sodium calcium lanthanum chloride (NaCaLaCl6) (#149) was studied in PBE (remark: without LO-TO splitting), where its highest-frequency Γ mode without LO–TO splitting equals 252 cm^-1.
cubic NaTaO3 (Pm-3m) (-1.5% uniaxial strain along [001]) was studied in SevenNet-0+D3(BJ) (machine-learned potential) (remark: without LO-TO splitting), where its highest-frequency Γ mode without LO–TO splitting equals 628 cm^-1.
Within CHGNet 0.3.0+D3(BJ) (machine-learned potential), 2H-WSe2 (+3% strain along [11-20], no Poisson relaxation) (remark: without LO-TO splitting) is found to have a highest-frequency Γ mode without LO–TO splitting of 259 cm^-1. When unstrained WSe2 (P63/mmc) is measured, the highest zone-centre phonon is 310 cm⁻¹ (resonant Raman scattering).
In4Sb3P (#215) (+1.5% strain along [110], no Poisson relaxation) was studied in LDA (remark: without LO-TO splitting), where its highest-frequency Γ mode without LO–TO splitting equals 278 cm^-1.
the Ba-Mg-Ga compound BaMgGa4 (#47) was studied in PBE (remark: without LO-TO splitting), where its highest-frequency Γ mode without LO–TO splitting equals 252 cm^-1.
Within PBE, TaP (P63/mmc) (at 7.5 GPa) (remark: without LO-TO splitting) is found to have a highest-frequency Γ mode without LO–TO splitting of 436 cm^-1. In the lab, TaP (non-centrosymmetric body-centred tetragonal (NbAs type), I41md) at ambient pressure shows a highest zone-centre phonon of 410.9 cm⁻¹ (single crystal, 300 K, polarized micro-Raman).
SnSiGe2 (#122) (+2% [001] uniaxial strain) was studied in r2SCAN (remark: without LO-TO splitting), where its highest-frequency Γ mode without LO–TO splitting equals 389 cm^-1.
In2GaAs2Sb (Imm2) was studied in LDA (remark: without LO-TO splitting), where its highest-frequency Γ mode without LO–TO splitting equals 253 cm^-1.
Within PET-OMat-S (machine-learned potential), Sc2Fe17C3 (R-3m) (remark: without LO-TO splitting) is found to have a highest-frequency Γ mode without LO–TO splitting of 717 cm^-1.
manganese telluride (MnTe) (#225) was studied in LDA (remark: without LO-TO splitting), where its highest-frequency Γ mode without LO–TO splitting equals 178 cm^-1. When MnTe (F-43m) is measured, the highest zone-centre phonon is 190 cm⁻¹ (film, 17 K, Raman scattering).
the Al-Cu compound Al2Cu (#164) ((0001)-plane biaxial strain: +2%, cell clamped out of plane) was studied in r2SCAN (remark: without LO-TO splitting), where its highest-frequency Γ mode without LO–TO splitting equals 338 cm^-1.
Within MACE-MPA-0+D3(BJ) (machine-learned potential), ScIn3N4 (Pm-3m) (-4.5% biaxial strain in the (001) plane, other dimensions held) (remark: without LO-TO splitting) is found to have a highest-frequency Γ mode without LO–TO splitting of 580 cm^-1.
Zn2SSe (#156) ((0001)-plane biaxial strain: +2%, cell clamped out of plane) was studied in r2SCAN (remark: without LO-TO splitting), where its highest-frequency Γ mode without LO–TO splitting equals 292 cm^-1.
Within PBE, L10-ordered FePt (-1% (001) biaxial strain) (remark: without LO-TO splitting) is found to have a highest-frequency Γ mode without LO–TO splitting of 232 cm^-1.
the Zr-Ag compound Zr3Ag (#221) (-1.5% (001) biaxial strain) was studied in EAM (force field) (remark: without LO-TO splitting), where its highest-frequency Γ mode without LO–TO splitting equals 203 cm^-1.
the Cr-Al compound CrAl3 (#221) was studied in PBE (remark: without LO-TO splitting), where its highest-frequency Γ mode without LO–TO splitting equals 353 cm^-1.
2H-SiGe (-3% [11-20] uniaxial strain) was studied in vdW-DF-C09 (remark: without LO-TO splitting), where its highest-frequency Γ mode without LO–TO splitting equals 417 cm^-1. Experiment gives Si0.5Ge0.5 (diamond-type random alloy, Fd-3m) a highest zone-centre phonon of 490 cm⁻¹ (film, 300 K, Raman scattering).
Within PBE, Ba2TiSnO6 (Pmm2) (remark: without LO-TO splitting) is found to have a highest-frequency Γ mode without LO–TO splitting of 655 cm^-1.
hexagonal CdTe (#186) was studied in r2SCAN (remark: without LO-TO splitting), where its highest-frequency Γ mode without LO–TO splitting equals 143 cm^-1. In experiments on CdTe (F-43m), the highest zone-centre phonon is 141 cm⁻¹ (Raman scattering).
barium lead hafnium oxide (BaPbHf2O6) (#123) was studied in MACE-MPA-0 (machine-learned potential) (remark: without LO-TO splitting), where its highest-frequency Γ mode without LO–TO splitting equals 737 cm^-1.
Within rev-vdW-DF2, PbGeO2 (#99) (remark: without LO-TO splitting) is found to have a highest-frequency Γ mode without LO–TO splitting of 429 cm^-1.
the Ag-Au-In compound Ag2AuIn (#225) was studied in PBE (remark: without LO-TO splitting), where its highest-frequency Γ mode without LO–TO splitting equals 126 cm^-1.
hexagonal La2O3 (#164) (+0.75% [1-100] uniaxial strain) was studied in MACE-MPA-0 (machine-learned potential) (remark: without LO-TO splitting), where its highest-frequency Γ mode without LO–TO splitting equals 408 cm^-1. In experiments on unstrained La2O3 (P-3m1), the highest zone-centre phonon is 408 cm⁻¹ (single crystal, Raman spectroscopy).
Cr2SO9 (#65) was studied in SevenNet-0 (machine-learned potential) (remark: without LO-TO splitting), where its highest-frequency Γ mode without LO–TO splitting equals 807 cm^-1.